Q: What does hybrid DFT (HSE06) give for RbTb2Ag3Te5 (space group Cmcm, No. 63) (remark: 4f levels left out)?
A: The calculated smallest direct band-gap energy Eg,dir is 1.70 eV and the calculated band gap in the presence of spin-orbit coupling is 1.36 eV.

Experiment gives PbBi4Te7 (P-3m1) a band gap of 0.2 eV and a density of 7.94 g/cm³ (kochkarite, measured specific gravity, natural mineral).
Q: What does HSE06+D3 give for kochkarite (PbBi4Te7)?
A: The calculated smallest direct band-gap energy Eg,dir is 0.68 eV, the calculated band gap in the presence of spin-orbit coupling is 0.20 eV, the crystallographic density Dx is 8.27 g/cm3 and the energy above the convex hull of competing phases is 1 meV per atom.

Q: What does hybrid DFT (HSE06) give for ZnIn2GeN4 (space group I-42m, No. 121)?
A: The calculated smallest direct band-gap energy Eg,dir is 1.57 eV.

Task: estimate the hybrid DFT (HSE06) result for sodium carbonate (space group P6_3/mmc, No. 194).
Answer: calculated smallest direct band-gap energy Eg,dir 5.25 eV

Experimentally, TeO2 (alpha-TeO2 (paratellurite), P41212) has a smallest direct gap of 3.79 eV (powder, diffuse reflectance spectroscopy). Experimentally, TeO2 (α, P41212) has an optical gap of 3.75 eV.
Task: estimate the hybrid DFT (HSE06) result for tellurium dioxide (space group P2_12_12_1, No. 19).
Answer: calculated smallest direct band-gap energy Eg,dir 4.41 eV and calculated band gap in the presence of spin-orbit coupling 4.13 eV

Q: What does HSEsol give for Ba3ScBi3 (space group Cmce)?
A: The calculated smallest direct band-gap energy Eg,dir is 1.19 eV, the crystallographic density Dx is 6.22 g/cm3 and the energy above the convex hull of competing phases is 12 meV per atom.

Q: What does hybrid DFT (HSE06) give for SrAlTaO5 (space group C2/c, No. 15)?
A: The calculated smallest direct band-gap energy Eg,dir is 5.63 eV and the calculated band gap in the presence of spin-orbit coupling is 5.47 eV.

Task: estimate the hybrid DFT (HSE06) result for rubidium tetraperoxomolybdate(VI) (space group P2_1/c, No. 14).
Answer: calculated smallest direct band-gap energy Eg,dir 3.32 eV

Task: estimate the hybrid DFT (HSE06) result for Hg2CdSeS2 (space group Cmc2_1, No. 36).
Answer: calculated smallest direct band-gap energy Eg,dir 0.83 eV and calculated band gap in the presence of spin-orbit coupling 0.79 eV

Q: What does r2SCANh give for Ba2Cu2HfSe5 (space group C2/m, No. 12)?
A: The calculated smallest direct band-gap energy Eg,dir is 1.08 eV, the calculated band gap in the presence of spin-orbit coupling is 0.78 eV, the crystallographic density Dx is 6.44 g/cm3 and the energy above the convex hull of competing phases is -6 meV per atom.

Task: estimate the hybrid DFT (HSE06) result for ZnHfN2 (space group P3m1, No. 156).
Answer: calculated smallest direct band-gap energy Eg,dir 3.72 eV and calculated band gap in the presence of spin-orbit coupling 3.31 eV

Q: What does hybrid DFT (HSE06) give for BaY2S4 (space group Pnma, No. 62)?
A: The calculated smallest direct band-gap energy Eg,dir is 2.65 eV and the calculated band gap in the presence of spin-orbit coupling is 2.64 eV.

As measured, YOF (R-3m) has a band gap of 7.2 eV (powder).
Task: estimate the hybrid DFT (HSE06) result for tetragonal yttrium oxyfluoride.
Answer: calculated smallest direct band-gap energy Eg,dir 6.89 eV

Experiment gives IrSbS (pyrite type, P213) a density of 10.45 g/cm³ (298 K, ordered, X-ray density).
Q: What does hybrid DFT (HSE06) give for IrSbS (space group Pca2_1, No. 29)?
A: The calculated smallest direct band-gap energy Eg,dir is 2.36 eV, the crystallographic density Dx is 10.44 g/cm3 and the energy above the convex hull of competing phases is -117 meV per atom.

Q: What does hybrid DFT (HSE06) give for NaBiO2 (space group C2/c, No. 15)?
A: The calculated smallest direct band-gap energy Eg,dir is 2.19 eV, the crystallographic density Dx is 6.92 g/cm3 and the energy above the convex hull of competing phases is -5 meV per atom.

Q: What does hybrid DFT (HSE06) give for LiGdO2 (space group Pnma)?
A: The calculated smallest direct band-gap energy Eg,dir is 5.98 eV and the calculated band gap in the presence of spin-orbit coupling is 5.93 eV.

Q: What does DFT (r2SCAN) give for CuZnGaSe3 (space group C222, No. 21)?
A: The calculated smallest direct band-gap energy Eg,dir is 0.62 eV.

Q: What does hybrid DFT (HSE06) give for BiAs2S4 (space group P1, No. 1)?
A: The calculated smallest direct band-gap energy Eg,dir is 1.95 eV and the calculated band gap in the presence of spin-orbit coupling is 1.36 eV.

Task: estimate the hybrid DFT (HSE06) result for Th(NO3)2(OH)2·2H2O (space group C2/c, No. 15).
Answer: calculated smallest direct band-gap energy Eg,dir 5.81 eV, crystallographic density Dx 3.70 g/cm3 and energy above the convex hull of competing phases 14 meV per atom

Q: What does hybrid DFT (HSE06) give for Bi7V8WO32 (space group P1, No. 1)?
A: The calculated smallest direct band-gap energy Eg,dir is 1.72 eV.

Q: What does r2SCAN+rVV10 give for CaThSb2 (space group R-3m, No. 166)?
A: The calculated smallest direct band-gap energy Eg,dir is 0.89 eV.

Q: What does hybrid DFT (HSE06) give for BaP10 (space group Cmc2_1, No. 36)?
A: The calculated smallest direct band-gap energy Eg,dir is 2.03 eV, the calculated band gap in the presence of spin-orbit coupling is 1.96 eV and the crystallographic density Dx is 2.94 g/cm3.

Task: estimate the hybrid DFT (HSE06) result for Nd3BiO6 (space group Ia-3, No. 206) (remark: 4f levels left out).
Answer: calculated smallest direct band-gap energy Eg,dir 3.52 eV

Q: What does hybrid DFT (HSE06) give for fresnoite (Ba2TiSi2O8)?
A: The calculated smallest direct band-gap energy Eg,dir is 5.93 eV.

Q: What does hybrid DFT (HSE06) give for La2Zn2O5 (space group C2/c, No. 15)?
A: The calculated smallest direct band-gap energy Eg,dir is 4.09 eV.

Task: estimate the hybrid DFT (HSE06) result for Ruddlesden-Popper Sr2HfO4.
Answer: calculated smallest direct band-gap energy Eg,dir 5.44 eV

Q: What does HSE06+D3 give for InSnSe3 (space group P-31m, No. 162)?
A: The calculated smallest direct band-gap energy Eg,dir is 1.35 eV, the calculated band gap in the presence of spin-orbit coupling is 0.64 eV, the crystallographic density Dx is 5.95 g/cm3 and the energy above the convex hull of competing phases is 92 meV per atom.

Q: What does hybrid DFT (HSE06) give for wurtsalt ZnZrN2 (space group P3m1)?
A: The calculated smallest direct band-gap energy Eg,dir is 3.96 eV and the crystallographic density Dx is 6.26 g/cm3.

Task: estimate the hybrid DFT (HSE06) result for Ba2LaAg5Se6 (space group C2/m, No. 12).
Answer: calculated smallest direct band-gap energy Eg,dir 2.13 eV and calculated band gap in the presence of spin-orbit coupling 1.93 eV

Task: estimate the hybrid DFT (HSE06) result for Ba6SnNb4O18 (space group R-3m, No. 166).
Answer: calculated smallest direct band-gap energy Eg,dir 4.77 eV

Q: What does hybrid DFT (HSE06) give for barium zirconium borate (space group R-3c, No. 167)?
A: The calculated smallest direct band-gap energy Eg,dir is 6.03 eV.

Measurements on NaMnSi2O6 (C2/c) find a density of 3.51 g/cm³ (clinopyroxene).
Q: What does hybrid DFT (HSE06) give for NaMnSi2O6 (space group C2/c, No. 15)?
A: The calculated smallest direct band-gap energy Eg,dir is 3.03 eV, the crystallographic density Dx is 3.59 g/cm3 and the energy above the convex hull of competing phases is -5 meV per atom.